Computed values

compound & symmetry & system & theory & remark & IP [eV] & measured \\
\hline
monoclinic VTaO₅ & No. 11 & (010) surface plane, d_slab = 5.6 Å & hybrid DFT (HSE06) & - & 7.94 & - \\
trigonal AlGaN₂ & No. 156 & (11-20) surface plane, d_slab = 4.7 Å & DFT-PBEsol & - & 5.52 & - \\
TiO₂-II & - & (100) surface plane, d_slab = 9.0 Å & DFT (LDA) & - & 8.08 & TiO2 (anatase, I41/amd): ionisation energy = 7.3 eV (valence band maximum relative to vacuum) \\
orthorhombic perovskite ScLaO₃ & - & (001) surface plane, d_slab = 5.6 Å & DFT-PBEsol & - & 5.62 & - \\
trigonal Al₃P₂As & No. 156 & (11-20) surface plane, d_slab = 5.9 Å & DFT-PBE & - & 5.48 & - \\
ZnPTe3 & C2/m & sheet, 1 layer & PBE+D3(BJ) & - & 4.80 & - \\
monoclinic PtSnS₂Se₂ & No. 10 & sheet, layer count 1 & PBE0@PBE & - & 6.94 & - \\
In3Ga2P2As3 & R3m & (11-20) surface, 8.2 Å film & DFT-PBEsol & - & 5.07 & - \\
rhombohedral Cd₂AsCl & No. 160 & (11-20) surface plane, d_slab = 4.4 Å & DFT-PBEsol & - & 5.60 & - \\
AlGaInAs₃ & - & (100) film, t_film ≈ 8 Å, surface ∥ parent {100}_tet, P replacing the outermost As & HSE06@PBE & - & 5.60 & - \\
β-Si₃N₄ & No. 176 & (0001) surface plane, d_slab = 5.8 Å & DFT (LDA) & - & 6.37 & - \\
trigonal HgTe & No. 154 & (10-10) surface plane, d_slab = 17.8 Å & WC & - & 4.82 & HgTe (F-43m): ionisation energy = 5.5 eV (photoelectric threshold) \\
B1 NaF & - & (001) surface plane, d_slab = 11.4 Å & HSE06@PBE & - & 8.63 & - \\
rhombohedral WSSe & No. 160 & sheet, 3 layers thick & DFT (LDA) & doubtful & 5.83 & - \\
monoclinic BiSbSeTe₂ & No. 11 & sheet, layer count 1 & r²SCAN+rVV10 & - & 5.32 & - \\
SC16 GaAs & - & (001) surface plane, d_slab = 10.6 Å & PW91 & - & 4.81 & GaAs (F-43m): ionisation energy = 5.25 eV ((001) face, c(4x4) reconstruction, work function plus Fermi level position 0.4 eV) \\
orthorhombic SnSiO₄ & No. 31 & (100) surface plane, d_slab = 7.4 Å & PBEsol+D3(BJ) & - & 6.49 & - \\
trigonal HfSSe & No. 156 & sheet, 4 layers thick & revPBE & doubtful & 5.51 & - \\
rhombohedral AlBN₂ & No. 160 & (11-20) surface plane, d_slab = 14.2 Å & hybrid DFT (HSE06) & doubtful: the cells may differ in a second way, such as a distortion that only some of them made, so their differences needn't come from the stated change & 5.61 & - \\
HfZrO4 & - & (010) film, about 10 Å thick (on the ordered crystal's own axes), with Se for the outermost O & DFT-PBEsol & - & 6.45 & - \\
tetragonal GaAgO₂ & No. 122 & (110) surface plane, d_slab = 7.2 Å & DFT-PBEsol & - & 6.13 & - \\
trigonal AlInN₂ & No. 156 & (11-20) surface plane, d_slab = 8.3 Å & PBE+D4 & - & 5.31 & - \\
trigonal Al₂GaAs₃ & No. 156 & (11-20) surface plane, d_slab = 6.0 Å & optB88-vdW & - & 5.34 & - \\
rhombohedral Na₂HCl & No. 166 & (11-20) surface plane, d_slab = 3.7 Å & DFT-PBE & - & 4.87 & - \\
monoclinic Sn₂STe & No. 8 & (010) surface plane, d_slab = 4.3 Å & DFT (LDA) & - & 4.84 & - \\
orthorhombic BiPO₄ & No. 63 & (001) surface plane, d_slab = 10.8 Å & DFT-PBEsol & - & 7.28 & - \\
hexagonal WS₂ & No. 194 & sheet, layer count 1 & PBE+D3(BJ) & - & 5.65 & WS2 (R3m): ionisation energy = 5.74 eV (film, 1 layer) \\
Ga3Al2Sb5 & R3m & (11-20) surface, 6.6 Å film & DFT-PBE & - & 4.71 & - \\
orthorhombic In₃P₂Sb & No. 44 & (100) surface plane, d_slab = 8.6 Å & DFT-PBE & - & 5.02 & - \\
1T-HfS₂ & - & sheet, 4 layers thick & HSE06@PBE & - & 6.85 & - \\
BiSbO₂Br₂ & - & sheet & DFT (r2SCAN) & - & 7.00 & - \\
rhombohedral BiSbTe₃ & No. 160 & sheet, 2 layers thick & PBE+D3 & doubtful & 4.70 & - \\